Computed values

The (210) facet of orthorhombic ZrCoP (Pnma) (non-spin-polarized) was studied in r²SCAN, where its electron work function equals 3.93 eV.

Nb₂CS MAX phase was studied in r²SCAN, where its modulus of rigidity equals 99 GPa and its Young's modulus E equals 254 GPa.

cubic zinc telluride was studied in MPB, on r2SCAN with the gap of HSE06, where its minimum waveguide pitch (two guides, λ = 1550 nm) equals 1396 nm.

Experiment gives NiAl (Pm-3m) a volume of 11.96 Å³/atom (diffraction). Within r²SCAN, B2 nickel monoaluminide (Pm3̄m) is found to have a volume of 11.7 Å³/atom.